Formula & Space group & System & experiment & Functional & Remark & Result \\
\hline
CuFr₂F₅ & P4/mmm, tetragonal & - & - & r2SCAN & without LO-TO splitting & top optical phonon 496 cm-1 \\
AlSc₃O & Pm3̄m, cubic & - & - & PBEsol & - & volume 16 Å³/atom \\
RuCu4Al5 & P4/m & - & - & PBEsol & - & phonon-limited resistivity at 300 K 13 μΩ cm \\
MgInZr8Ag2 & I4/mmm & on the lattice of MgInZr8Cu2 & - & PBEsol & without LO-TO splitting & top optical phonon 279 cm-1 \\
Au₂ZrSr & P4/mmm, tetragonal & at the lattice parameters of SrZrPt₂ & - & PBEsol & - & resistivity times mean free path, ρλ (in the basal plane) 8.415 10⁻¹⁶ Ω m²; resistivity times mean free path, ρλ (along c) 31.63 10⁻¹⁶ Ω m² \\
NbPd & P4/nmm & - & - & PBEsol+SOC & - & lowest optical phonon at the zone centre (negative if imaginary) 136.1 cm⁻¹ \\
MgLi₂GeSe₄ & I4̄, tetragonal & - & - & r2SCAN & - & volume 24 Å³/atom \\
Ni₄AlCa & F4̄3m, cubic & - & - & PBEsol & - & Poisson's ratio (Hill average) 0.334; longitudinal speed of sound in a polycrystal 5.746 km/s; transverse speed of sound in a polycrystal 2.866 km/s; elastic Debye temperature 405.3 K \\
GaN (gallium(III) nitride) & - & ε_[11̄00] = +2.4%, uniaxial & - & PBEsol+D3 & - & energy relative to the unstrained cell 5.617 meV/atom; uniaxial stress, positive in tension 6.710 GPa \\
InCdRbBr₆ & P312, trigonal & - & - & HSE06 & - & energy of formation -1.3 eV/atom \\
AlLiRb₂F₆ & Fm3̄m, cubic & - & - & N12 & without LO-TO splitting & top optical phonon 542 cm-1 \\
Pb₅Si₂C & P3m1, trigonal & - & - & SevenNet-0 (machine-learned potential) & without LO-TO splitting & top optical phonon 832 cm-1 \\
GeSi₃ & R3̄, rhombohedral & ε_[0001] = +1%, uniaxial & - & Tersoff (force field) & - & volume 19 Å³/atom \\
Cs2SeSO5 & P1 & - & - & TM & - & mean electron mass 2.91 m_e \\
ZrHfSe₃Te & P3m1, trigonal & ε_[11̄00] = -2.25%, uniaxial & - & HSE06+D3(BJ) & - & volume 24 Å³/atom \\
GeO2 & I41/amd & - & GeO2 (rutile-type, P42/mnm): highest zone-centre phonon = 873 cm⁻¹ (300 K, micro-Raman spectroscopy) & r2SCAN & without LO-TO splitting & top optical phonon 832 cm-1 \\
CuAu-ordered CuInS₂ & - & - & CuInS2 (I-42d): formation enthalpy = -222 kJ/mol (give or take 0.034, from 902 to 1,110 K, by Knudsen-cell mass spectrometry) & r2SCAN & - & energy of formation -0.7 eV/atom \\
MnPbF₆ & R3̄, rhombohedral & - & - & PBEsol & - & calculated band gap 2.1 eV \\
Ru₇Co & Fm3̄m, cubic & - & - & PBEsol & - & density of states within about 0.2 eV of the Fermi level 0.987 states/eV per atom; shear modulus (Hill average) 213.9 GPa; Young's modulus (Hill average) 528.7 GPa; elastic constant C11 538.1 GPa; elastic constant C12 230.8 GPa; elastic constant C44 267.1 GPa \\
Y4Au3Li & P4/mmm & - & - & PBEsol+SOC & - & calculated band gap 0.0 eV \\
AuNi₂ZnN & P4/mmm, tetragonal & - & - & r2SCAN & - & calculated band gap 0.0 eV \\
YAlI4 & C2/m & - & - & rVV10 & without LO-TO splitting & top optical phonon 187 cm-1 \\
ZrTiAl6 & P-6m2 & - & - & MS1 & - & density of states within about 0.2 eV of the Fermi level 0.521 states/eV per atom \\
PbSrF₄ & R3̄m, rhombohedral & - & - & PET-MAD-S 1.6 (machine-learned potential) & - & elastic constant C44 30.01 GPa; Poisson's ratio (Hill average) 0.323; longitudinal speed of sound in a polycrystal 4.323 km/s; transverse speed of sound in a polycrystal 2.213 km/s; elastic Debye temperature 288.2 K \\